formula	symmetry	system	expt.	functional	volume [Å³ per atom]
Ba3SrNb2O9	P-3m1	+1% uniaxial strain along [11-20]	unstrained Ba3SrNb2O9 (P63/mmc): volume 16.33 Å³/atom (diffraction)	DFT-PBEsol	15.5
Pd3 W1	#139	-	-	OFR2	14.6
Al1 As1 H1 Na1	#186	+1% uniaxial strain along [11-20]	-	MS-B86bl	19.6
Ir1 Na1 Te2	#194	-	-	DFT-PBEsol	25.7
Ga2 In5 N7	#119	-	-	PET-OMAD-S (machine-learned potential)	14.3
Ag2 As1 Cu1 Te4	#82	+1% biaxial strain in the (110) plane	-	DFT (LDA)	28.9
Cu1 Sc4 Zr1	#123	-	-	r2SCAN+SOC	22.1
A15 V₃Ga	-	+3% biaxial strain in the (001) plane	-	DFT-r2SCAN	13.8
Al1 Te1	#12	-	-	DFT-PBEsol	24.3
Ti2Pt	I4/mmm	-	-	PET-OMat-S (machine-learned potential)	16.0
Ba1 Pt1 Sr1 Zn1	#160	-	-	DFT-PBEsol	33.8
PrOF	P4/nmm	-	-	DFT-PBEsol	12.8
Ge3 Ni2 Ru1	#123	-	-	DFT-r2SCAN	13.0
MgO	Fm-3m	-	volume 9.34 Å³/atom (296 K, diffraction)	vdW-DF-cx	9.7
Ge5 S2 Se2 Te1	#160	-	-	DFT-HSE06	23.2
Ge3 S2 Se2 Sn1	#160	-	-	DFT-PBEsol	21.7
Cd1 Ga2 O4	#74	-	-	HISS	11.1
Al2 As2 Ga1 Sb1	#119	-	-	DFT-r2SCAN	25.0
Co1 Ta5	#10	-	-	r2SCAN+rVV10	16.7
Cd2 Ir3 Zr2	#166	+2.4% uniaxial strain along [1-100]	-	DFT-HSE06	18.9
Cu2 Hg1 Se1 Si1 Te3	#8	-	-	DFT-r2SCAN	26.6
La6 O1 S1 Te4	#12	-	-	MS-PBEl	29.2
Al1 Cr1 Cu2 O4	#12	-	-	DFT-r2SCAN	10.3
Cd1 S1 Se1 Te1 Zn2	#5	-	-	PET-OMAD-S (machine-learned potential)	24.9
Sr2PbSnO6	P21/c	at 8 GPa	-	DFT-PBEsol	13.2
Ca4 Cd1 Pd4 Zn1	#12	-	-	DFT-r2SCAN	21.9
Hf1 O8 Si1 Sn2	#65	-	-	DFT-PBEsol	11.1
Ag2 Pb1 Te3	#44	-	-	DFT-PBEsol	33.4
C1 Hf3 O2	#139	-	-	DFT-r2SCAN	12.1
Ca1 Sb2 Zr1	#8	-	-	PET-MAD-S 1.6 (machine-learned potential)	28.7
Cu1 Rh5	#123	-	-	DFT-r2SCAN	13.4
Co1 In2 Y1	#63	-	-	DFT-r2SCAN	20.5